Calculations on A7 P (R-3m) with PBE yield a V/N of 16 Å^3/atom. Experiment gives P (Cmce) a volume of 19.03 Å³/atom (293 K, diffraction).
Calculations on TbLuCF2 (P3m1) (temperature: 1200) with PET-OMat yield a mean linear thermal expansion coefficient from 300 to 1200 K by molecular dynamics with a universal interatomic potential of 19.0 ppm/°C and an α_max − α_min among the a, b and c axes (300 K to 1200 K, uMLIP-MD) of 13.2 ppm/°C.
Calculations on Co3Cr2F15 (Pnma) with r2SCAN+U yield a calculated density of 3.87 g/cm3 and an energy above the convex hull of competing phases of 3 meV per atom.
Calculations on Rb2Cr3S4 (Cm) (transition: Néel) with PBE force theorem, Monte Carlo yield an AFM transition temperature T_N from force-theorem Jij of 216 K.
Calculations on NaInF4 (Cmmm) with HSE06 yield an enthalpy of formation of -2.7 eV/atom.
With r2SCAN, we obtain for K2NpO4 (I4/mmm) a calculated density of 5.17 g/cm3, an energy above the convex hull of competing phases of -76 meV per atom and a cohesive energy of 5.21 eV/atom.
With r2SCAN, we obtain for Ta4ReNiC4 (P4/nmm) an enthalpy of formation of -0.5 eV/atom.
Calculations on Sr2CuPdO4 (P21/m) with r2SCAN yield an enthalpy of formation of -1.9 eV/atom.
With r2SCAN, we obtain for CoTeSe (P2/m) a V/N of 20 Å^3/atom.
Calculations on Pb2CuMoO6 (Cmcm) with the learned potential PET-MAD, at its own relaxed structure and not DFT's yield a volume after relaxation with a machine learning potential of 17.04 Å^3/atom, a MLFF-predicted E_form after MLFF relaxation of -1.471 eV/atom and a machine-learned force field energy above the hull of competing phases at MLFF-optimised geometries of 111 meV per atom.
Calculations on RbC2O4F (Pmc2_1) with r2SCAN yield a calculated density of 2.26 g/cm3 and a cohesive energy of 5.24 eV/atom.
Calculations on BiPd4Te3 (P-6m2) with r2SCAN yield a shear modulus G of 24 GPa and an E-modulus of 66 GPa.
Calculations on Cs5AuAs2 (R-3m) with the study of doping limits (r2SCAN+rVV10, against HSE06's band edges) yield an n-type doping limit below the conduction band minimum of 0.75 eV.
With r2SCAN, we obtain for NaPt2RhO6 (R3) a B0 of 63 GPa.
With PBE, we obtain for Ca7Ge (Cmcm) a net magnetic moment μ of 0.0 Bohr magnetons per atom.
With r2SCAN, we obtain for CeY3S6 (P2_1/m) a calculated density of 4.16 g/cm3, an energy above the convex hull of competing phases of -11 meV per atom and a cohesive energy of 5.83 eV/atom.
Calculations on SrMg2As2 (P-3m1) with HSE06's gap, shifted by Allen-Heine-Cardona theory (PBEsol) and a learned potential's expansion (of a structure that only it relaxed) yield a calculated bandgap energy Eg at 300 K of 1.86 eV.
With r2SCAN, we obtain for Sc2Pb (P6_3/mmc) a net magnetic moment μ of 0.6 Bohr magnetons per atom.
With r2SCAN+U, we obtain for Cs2Co2O5 (C2/c) an enthalpy of formation of -1.2 eV/atom.
With r2SCAN, we obtain for Ta6Si3B (P6_3/mcm) a V/N of 16 Å^3/atom.
With r2SCAN+U with independent particles and HSE06's gap, where absorption reaches 1 per μm, we obtain for Ba8Mn13Pd3O40 (P2/m) (gap: HSE06, wavelength: 589, thickness: 500) (remark: 0.63 eV above the gap) an E(α = 1 μm⁻¹) of 3.19 eV.
With r2SCAN, we obtain for Chevrel-phase HgMo6S8 an enthalpy of formation of -0.7 eV/atom.
With vdW-DF-cx, we obtain for PbSbO2I (I4mm) (spin polarisation off) a V/N of 21 Å^3/atom.
With derived from the RPA on formation and cohesion (on PBEsol's orbitals), we obtain for Mg2NiRu3Sn2 (R3m) a random-phase approximation (RPA) formation energy E_f normalized per Mg atom of -0.93 eV.